DFT results

formula  space group  case  functional  remark  result  expt.
rock-salt barium oxide  -  -  DFT-PBEsol  without LO-TO splitting  top optical phonon 95 cm⁻¹  highest zone-centre phonon 146 cm⁻¹ (infrared TO mode)
NiPdIrTa  I-4m2  -  DFT-HSE06  -  energy of formation -0.50 eV per atom  -
NiAs-type NbS  P63/mmc  -1.5% biaxial strain in the (10-10) plane  vdW-DF3-opt1  without LO-TO splitting  top optical phonon 402 cm⁻¹  -
cubic hafnium(IV) nitride  -  -  DFT-PBEsol  doubtful  static permittivity 36.4  Hf3N4 (amorphous): static permittivity 30 (film, grown by atomic layer deposition)
Na3TeF  Pm-3m  at 6 GPa  DFT-r2SCAN  -  volume 17.8 Å³ per atom  -
HfSnK2Te3Se  Pm  -  DFT (LDA)  doubtful: it includes the strain energy of another functional's geometry  energy of formation -0.86 eV per atom  -
Hg4ZnS5  I-4m2  -  DFT-PBEsol  -  bulk modulus 63 GPa  -
RuSrBa2O6  I4/m  -  DFT-HSE06  not the ground state  energy of formation -2.11 eV per atom  -
Ni5Al3  Cmmm  +3% biaxial strain in the (010) plane  HSE12s  -  lowest optical phonon at the zone centre (negative if imaginary) 108.6 cm⁻¹  -
ordered Mg0.5Zn0.5O  P-4m2  +2% biaxial (001) strain at constant perpendicular cell length  DFT-HSE06  -  calculated band gap 3.34 eV  Mg0.5Zn0.5O (alloy): band gap 4.5 eV (film)
TiAl (titanium aluminide)  Pnma  -  r²SCAN+rVV10  doubtful: it includes the strain energy of another functional's geometry  energy relative to the P4/mmm structure 24.58 meV/atom  -
TaN (tantalum nitride)  P63/mmc  -  DFT-HSE06  -  energy of formation -0.99 eV per atom  TaN (hexagonal): formation enthalpy -252.5 kJ/mol
Ca2SF2  P-3m1  -  DFT-HSE06  -  calculated smallest direct gap 4.792 eV  -
Sr2Mg2Au2Si3Ge  C2  -  PET-MAD-S 1.6 (machine-learned potential)  -  volume 20.8 Å³ per atom  -
Sc6SbAs2Se3  C2/m  -  PET-OMat-S (machine-learned potential)  -  energy of formation -1.43 eV per atom  -
ordered Sc0.75Al0.25N  Pm-3m  at 6 GPa  DFT-HSE06  -  volume 10.5 Å³ per atom  -
TaMoAu2  Cmmm  on the lattice of TaMoIr2  DFT-HSE06  -  calculated band gap 0.00 eV  -
AlSc3O6  P-3m1  -  revM11  -  calculated band gap 10.34 eV  -
Au2ScYGe2  P3m1  +0.8% equibiaxial strain in (0001)  PET-OMat-S (machine-learned potential)  -  lowest optical phonon at the zone centre (negative if imaginary) 61.80 cm⁻¹  -
MnPd5  Cmmm  -  MACE-MPA-0 (machine-learned potential)  -  lowest optical phonon at the zone centre (negative if imaginary) 107.2 cm⁻¹  -
GaIn3As3P  Pmm2  -  DFT-HSE06  -  volume 26.3 Å³ per atom  -
Hf2N2S  P-3m1  -  PET-OMAD-S (machine-learned potential)  -  volume 13.9 Å³ per atom  -
NiPtSe4  C2/m  -  DFT (LDA)  -  volume 18.1 Å³ per atom  -
half-Heusler NbRuSb  F-43m  -3.6% biaxial strain in the (001) plane, other dimensions held  DFT-r2SCAN  -  mean distance to the nearest neighbour 2.605 Å; shortest distance from Ru to its first shell of neighbours 2.605 Å; longest distance from Ru to its first shell of neighbours 2.605 Å  -
CdZnBeTe3  Cc  -  DFT-PBEsol  -  lowest optical phonon at the zone centre (negative if imaginary) 40.04 cm⁻¹  -
Li2TiF6 (lithium hexafluorotitanate)  P-31m  -  DFT-PBEsol  -  lowest optical phonon at the zone centre (negative if imaginary) 170.2 cm⁻¹; mean electronic relative permittivity 2.595; long-wavelength refractive index (mean over directions) 1.611; birefringence (extraordinary less ordinary index) 0.019  -
ordered AlP0.75Sb0.25  Amm2  under uniaxial strain of -1% in the [100] direction  DFT-PBEsol  -  energy relative to the unstrained cell 0.785 meV/atom; uniaxial stress, positive in tension -1.117 GPa  -
Pb2Si5C  Cmm2  -  DFT-PBEsol  -  energy of formation 0.52 eV per atom  -
Co4AuSc  F-43m  -  DFT-HSE06  -  energy of formation -0.34 eV per atom  -
InScSb2Se6  Pm  -  r²SCAN+D3(BJ)  -  volume 26.4 Å³ per atom  -
MoLuO4Cl  P-1  -1% equibiaxial strain in (001)  PET-OMat-S (machine-learned potential)  -  energy relative to the unstrained cell 1.547 meV/atom; mean in-plane stress, positive in tension -1.501 GPa  -
RhTi2C  P63/mmc  -  DFT-r2SCAN  -  resistivity at 300 K 15.0 μΩ cm  -